Computed values

With r²SCAN+D3(BJ), we obtain for tetragonal ordered CsSn$_{0.5}$Ge$_{0.5}$Cl$_3$ [P4/mmm] (remark: doubtful: it includes the strain energy of another functional's geometry) a heat of formation of -1.61 eV/atom.

Calculations on monoclinic SnPI [Cm] with r2SCAN yield a heat of formation of -0.08 eV/atom.

Calculations on rhombohedral TiMnO$_3$ [R3c] with PBEsol (remark: not the ground state) yield a heat of formation of -2.43 eV/atom. Experimentally, TiMnO3 (R-3) has a formation enthalpy of -1359 kJ/mol (298 K, Kubaschewski's thermochemical tables).

With LDA, we obtain for trigonal Al$_3$As$_2$Sb [P3m1] (remark: doubtful: it includes the strain energy of another functional's geometry) a heat of formation of -0.35 eV/atom.

Calculations on PdAl2Ge2 [P-3m1] with PBE (remark: doubtful: it includes the strain energy of another functional's geometry) yield a heat of formation of -0.10 eV/atom.

Calculations on orthorhombic ordered Ti$_{0.25}$Zr$_{0.75}$O$_2$ [Pmmm] with PBEsol yield a heat of formation of -3.30 eV/atom.

With SevenNet-l3i5 (machine-learned potential), we obtain for L12 NbZn$_3$ [Pm$\bar{3}$m] a heat of formation of -0.17 eV/atom.

Calculations on Ga4GeS8 [C2/m] with r2SCAN (remark: doubtful: it includes the strain energy of another functional's geometry) yield a heat of formation of -0.58 eV/atom.

Calculations on WCr3O12 [Pm] with rev-vdW-DF2 yield a heat of formation of -1.79 eV/atom.

With PBE, we obtain for trigonal ordered CuIn$_{0.5}$Ga$_{0.5}$O$_2$ [P$\bar{3}$m1] a heat of formation of -1.16 eV/atom.

Calculations on SnP2 [P21/m] with LDA yield a heat of formation of 0.09 eV/atom.

Calculations on monoclinic Hf$_4$VCr$_2$N$_7$ [C2/m] with MACE-MPA-0 (machine-learned potential) yield a heat of formation of -1.31 eV/atom.

Calculations on rhombohedral ZnSiN$_2$ (zinc silicon nitride) [R$\bar{3}$m] with r2SCAN (remark: doubtful: it includes the strain energy of another functional's geometry) yield a heat of formation of -0.44 eV/atom.

With PBEsol, we obtain for monoclinic Rh$_2$AgCu$_3$ [Pm] a heat of formation of 0.10 eV/atom.

Calculations on LaLuAl2O6 [I-42m] with PBEsol yield a heat of formation of -3.42 eV/atom.

Calculations on SbNbO4 [Cmmm] with SevenNet-l3i5 (machine-learned potential) yield a heat of formation of -1.88 eV/atom.

Calculations on monoclinic ordered Si$_{0.5}$Ge$_{2.5}$P$_4$ [Cc] with PBE (remark: doubtful: it includes the strain energy of another functional's geometry) yield a heat of formation of 0.12 eV/atom.

Calculations on trigonal ordered WS$_{0.75}$SeTe$_{0.25}$ [P3m1] with LDA (remark: doubtful: it includes the strain energy of another functional's geometry) yield a heat of formation of -0.67 eV/atom.

With PET-OMat-S (machine-learned potential), we obtain for monoclinic ScAl$_2$BN$_4$ [Pm] a heat of formation of -1.13 eV/atom.

Calculations on orthorhombic PdSeS [Pca2$_1$] with PBE (remark: doubtful: it includes the strain energy of another functional's geometry) yield a heat of formation of -0.24 eV/atom.

With PBEsol, we obtain for rhombohedral BiRuO$_3$ [R3m] (remark: doubtful: it includes the strain energy of another functional's geometry) a heat of formation of -0.91 eV/atom.

With r2SCAN, we obtain for tetragonal KPb$_2$Br$_5$ [I4/mcm] a heat of formation of -1.43 eV/atom.

With r2SCAN, we obtain for Cr2F5 [C2/c] (spins ferromagnetic) (remark: doubtful: it includes the strain energy of another functional's geometry) a heat of formation of -2.92 eV/atom.

With PBE, we obtain for rhombohedral ScIn$_2$GaO$_6$ [R3] a heat of formation of -2.07 eV/atom.

With MACE-MPA-0 (machine-learned potential), we obtain for HfRuB [P-62m] a heat of formation of -0.74 eV/atom.

Calculations on tetragonal TiO$_2$ (titanium dioxide) [P4$_2$/nmc] with PBE yield a heat of formation of -2.89 eV/atom. In experiments on TiO2 (phase not stated), the formation enthalpy is -944 kJ/mol (298 K).

Calculations on cubic Zr$_4$Co$_7$Ge$_6$ [Im$\bar{3}$m] with PBE yield a heat of formation of -0.61 eV/atom.

Calculations on C11b tungsten disilicide with r2SCAN yield a heat of formation of -0.30 eV/atom. As measured, it has a formation enthalpy of -91.8 kJ/mol.

Calculations on orthorhombic NbSi$_4$C$_5$ [Imm2] with PBE (remark: doubtful: it includes the strain energy of another functional's geometry) yield a heat of formation of -0.04 eV/atom.

Calculations on hexagonal diplatinum silicide with MACE-MPA-0 (machine-learned potential) yield a heat of formation of -0.62 eV/atom. Experimentally, Pt2Si (I4/mmm) has a formation enthalpy of -190 kJ/mol (298.15 K, calorimetry).

With PET-OMAD-S (machine-learned potential), we obtain for HfTiSe4 [P-4m2] a heat of formation of -0.88 eV/atom.

With PBEsol, we obtain for tetragonal ordered KTa$_{0.5}$Nb$_{0.5}$O$_3$ [P4/mmm] a heat of formation of -2.68 eV/atom.